RuTiSi (#62), -4.5% biaxial strain in the (001) plane by CHGNet 0.3.0 (machine-learned potential) → cell volume per atom 14 Å3/atom [experiment: unstrained RuTiSi (Ima2): volume 14.16 Å³/atom (diffraction)]
MgMnCoPt (P-42m), +2% biaxial strain in the (100) plane by HSE (remark: doubtful: the cells may be in different spin or electronic states, so their differences needn't come from the stated change) → cell volume per atom 15 Å3/atom
Cu3Ru2Mo3 (#155) by MACE-MPA-0 (machine-learned potential) → cell volume per atom 14 Å3/atom
double perovskite WMnCa2O6 by GGA-PBEsol → cell volume per atom 12 Å3/atom
dilithium peroxide (LiO) (#64) by LDA (remark: doubtful: it relaxed to a cell whose proportions differ from the given one's by over 8%) → cell volume per atom 8 Å3/atom [experiment: LiO (P63/mmc): volume 8.47 Å³/atom (diffraction)]
RhCs3F6 (#12), -2% uniaxial strain along [010] by SevenNet-0 (machine-learned potential) → cell volume per atom 22 Å3/atom
ordered Hg0.75Cd0.25Se0.5Te0.5 (#160) by r²SCAN → cell volume per atom 32 Å3/atom
Ga2PdCaGe (#107) by SevenNet-0 (machine-learned potential) → cell volume per atom 20 Å3/atom
Zn2AgCu3Si2Te8 (#5), +1% biaxial strain in the (010) plane by GGA-PBEsol → cell volume per atom 27 Å3/atom
AgCu5 (P-62m) by EAM (force field) → cell volume per atom 13 Å3/atom
CoCuAuNi2 (P4mm), +0.8% biaxial strain in the (001) plane by r²SCAN → cell volume per atom 12 Å3/atom
AuHgS (Cmcm) by r²SCAN → cell volume per atom 25 Å3/atom
CdMg2S2Te (#36) by HSE → cell volume per atom 27 Å3/atom
ordered HgS0.25Te0.75 (#215), -0.75% biaxial strain in the (001) plane by Stillinger-Weber (force field) → cell volume per atom 31 Å3/atom
MnTbSb2 (#129) by GGA-PBEsol → cell volume per atom 22 Å3/atom
AlPtMn (#194) by MACE-MPA-0 (machine-learned potential) → cell volume per atom 15 Å3/atom
In2ZnN (Cmcm) by r²SCAN → cell volume per atom 17 Å3/atom
Al3Ag3Co2 (#123), at 5 GPa by r2SCAN+rVV10 (remark: doubtful) → cell volume per atom 14 Å3/atom
Tl2SbBi (P-4m2) by PET-OMat-S (machine-learned potential) → cell volume per atom 41 Å3/atom
C6H4ClNO (#4), +1% biaxial strain in the (100) plane by r2SCAN+D3(BJ) → cell volume per atom 12 Å3/atom
Co3Fe (#123) by GGA-PBEsol → cell volume per atom 11 Å3/atom
C14H8S2 (#14), at 8 GPa by MACE-MPA-0+D3(BJ) (machine-learned potential) → cell volume per atom 9 Å3/atom
Ga5CoU (#123) by r2SCAN+SOC → cell volume per atom 17 Å3/atom [experiment: volume 17.24 Å³/atom (diffraction)]
Ir3Cu (I4/mmm) by MACE-MPA-0 (machine-learned potential) → cell volume per atom 14 Å3/atom